Simulation summary

According to r²SCAN, tetragonal PrFeCo3Si4 (I4/mmm, tetragonal) has a density of 6.81 g/cm³ and a states at Fermi level of 0.353 per eV per atom.

At the r2SCAN+U level, monoclinic Cr2OCl2 (C2/c, monoclinic) shows an energy of formation of -1.5 eV per atom.

At the r2SCAN+U level, rhombohedral Pb5Mn3O12 (R3, rhombohedral) shows a volume of 13 Å³ per atom.

According to HSEsol, CsCl-type CsBr (Pm-3m) has a calculated least direct gap of 5.63 eV and a density of 4.61 g/cm³. Experiment gives it a band gap of 7.3 eV and a density of 4.456 g/cm³ (CsCl structure).